Simulation summary

According to HSE, AsBa2Ca2Li4Sb3 in Cm has a theoretical density of 4.250 g/cc, a mean distance to the closest neighbouring atom of 2.935 Å, a length of lattice vector a of 18.36 Å, a lattice parameter b of 4.754 Å, a lattice constant c of 8.239 Å and a lattice angle β of the conventional cell of 116.6 degrees.
At the r²SCAN level, MgNb2Si2 in P4/mbm shows a bulk resistivity at room temperature of 31.5 micro-ohm cm.
According to r²SCAN, IrB in I41md has a ρλ product along [001] of 11.66 10⁻¹⁶ Ω m².
According to r2SCAN+rVV10, Au2Br5I3Tl2 in P1 has a length of lattice vector a of 7.886 Å, a lattice parameter b of 7.893 Å, a lattice constant c of 8.438 Å, a theoretical density of 6.308 g/cc, a mean distance to the closest neighbouring atom of 2.659 Å and a distance from thallium to the closest atom in its first coordination shell of 3.357 Å.
According to HSE, V5W4 in P-3m1 has an average DOS within approximately ±0.2 eV of the Fermi level of 0.771 states/eV per atom.
At the TPSS level, rock-salt OZn in Fm-3m (uniaxial strain ∥ [001]: +0.5%) shows a volume per atom of 9.9 Å³/atom. Experimentally, unstrained OZn (P63mc) has a volume of 11.90 Å³/atom (298 K, diffraction).
According to r2SCAN+rVV10, YLu3S8 in P1 has a ΔH_f of -2.04 eV atom⁻¹.
According to LDA, MgNb2Ni3 in P4/mmm (+1.6% (001) biaxial strain, out-of-plane dimension fixed) has a theoretical VBM–CBM gap of 0.00 eV.
At the SCAN level, NZr6 in P-31m shows a volume per atom of 20.6 Å³/atom.
At the r²SCAN level, Ag2BeSe4Sn in I-4 (remark: without LO-TO splitting) shows a top zone-centre optical mode of 456 cm-1.
According to HSE, TiNbC in R3m has an average DOS within approximately ±0.2 eV of the Fermi level of 0.522 states/eV per atom and an average band velocity magnitude at E_F of 4.675 10⁵ m/s.
At the HSE level, B2Ir3La in P6/mmm (remark: doubtful: it relaxed to a cell whose proportions differ from the given one's by over 8%) shows a ΔH_f of -0.80 eV atom⁻¹.
At the GGA-PBEsol level, Ir3Mo in P63/mmc shows a lowest optical-branch frequency at the BZ center (negative for an imaginary mode) of 105.1 cm-1.
At the GW (G0W0 from HSE06) level, AlO4Sb in Cmcm (using the AlAsO4 cell parameters) shows a theoretical E_g (direct) of 4.464 eV.
According to SevenNet-l3i5 (machine-learned potential), AgAuPt8 in P2/m (remark: without LO-TO splitting) has a top zone-centre optical mode of 185 cm-1.
At the GGA-PBEsol level, CsH2KS2 in Pm ((100) in-plane biaxial strain of -1%) (remark: without LO-TO splitting) shows a top zone-centre optical mode of 2566 cm-1.
According to PET-MAD-S 1.6 (machine-learned potential), rutile O2Sn in P42/mnm has a volume per atom of 12.1 Å³/atom. Experiment gives it a volume of 11.97 Å³/atom (diffraction).
At the r2SCAN+D3(BJ)-ATM level, NaAgLi2ZrO4 in Cm shows a one-third of the trace of the high-frequency dielectric tensor of 3.825 and a polarization-averaged long-wavelength refractive index of 1.956.
According to HSE, Al4NiPb in P4/mmm has a theoretical VBM–CBM gap of 0.00 eV.
At the r2SCAN+D3(BJ)-ATM level, Th2NAsO in P3m1 (remark: without LO-TO splitting) shows a top zone-centre optical mode of 492 cm-1.
At the r2SCANh level, Cs2HfBr5I in I4mm (+2% uniaxial strain along [110]) shows a theoretical VBM–CBM gap of 3.73 eV.
At the PET-OMat-S (machine-learned potential) level, Pb5C3Ge2 in I-4m2 shows a volume per atom of 24.4 Å³/atom.
At the r2SCAN+D3(BJ)-ATM level, Ba2BiK2Sb in P-4m2 shows a lowest optical-branch frequency at the BZ center (negative for an imaginary mode) of 29.62 cm-1, a one-third of the trace of the high-frequency dielectric tensor of 5.787 and a polarization-averaged long-wavelength refractive index of 2.406.
According to r²SCAN, Cu2RuW in Ama2 has an EPC constant λ of 0.572 and an electron MFP at 300 K of 3.585 nm.